First-principles data

Compound; Space group; Case; Theory; Remark; Result; measured
monoclinic HfZrNbNiSi4; Pm; m/n superlattice, m = 1, n = 1; DFT (PBE); -; "average distance from Hf to its 8 nearest neighbors 2.828 Å; average distance from Zr to its 8 nearest neighbors 2.800 Å"; -
Ga2InN3; P3m1; -; AM05; -; harmonic average of the effective mass of holes over crystal directions 0.218 mₑ; -
PdCuSn2; Pmma; -; r2SCAN meta-GGA; doubtful: it includes the strain energy of another functional's geometry; formation energy -0.23 eV per atom; -
La2Pt2SiGe; Imm2; 1 + 1 superlattice; DFT (PBE); -; volume 22.8 Å³/atom; -
orthorhombic ordered TaGe0.25Si1.75; Imm2; -; r2SCAN meta-GGA; -; formation energy -0.33 eV per atom; -
hexagonal HfZrBr3Cl3; P-62m; m/n superlattice, m = 2, n = 2; PBE+D3(BJ); doubtful; density of states within about 0.4 eV of the Fermi energy 0.294 states/eV per atom; -
α-Ti; P63/mmc; -; r2SCAN meta-GGA; -; volume 17.3 Å³/atom; volume 17.66 Å³/atom (diffraction)
Hf2SnSiO8; Pc; 2 + 2 superlattice; DFT (PBE); -; "average distance from Sn to its 6 nearest neighbors 2.072 Å; average distance from Si to its 6 nearest neighbors 1.866 Å"; -
hexagonal RbNaLi2Se4; P-6m2; m/n superlattice, m = 1, n = 1; DFT (PBEsol); -; volume 25.0 Å³/atom; -
PtNiZn2; Pmmm; -; DFT (PBE); -; B0 159 GPa; -
Cr2Se2Te; -; two-dimensional structure, 0°-stacked bilayer with Te directly above non-interfacial Se; r2SCAN+rVV10; -; net magnetization 1.20 μB/atom; -
tetragonal KAgTa2O6; P4/mmm; m/n superlattice, m = 2, n = 2; DFT (PBEsol); -; volume 12.5 Å³/atom; -
tetragonal TiWCo4Al2; P4/mmm; m/n superlattice, m = 1, n = 1; DFT (PBEsol); -; net magnetization 0.46 μB/atom; -
tetragonal MnCoPtNi; P4/mmm; -; DFT (PBE); -; net magnetization 1.31 μB/atom; -
zirconium disulfide; -; two-dimensional structure, two stacked monolayers, same orientation, sulfur above deeper-lying sulfur; PBE+D3(BJ); -; ionization potential 6.37 eV; -
tetragonal Mg2RbAgF6; P4/mmm; m/n superlattice, m = 1, n = 1; DFT-LDA; -; harmonic average of the effective mass of holes over crystal directions 3.001 mₑ; -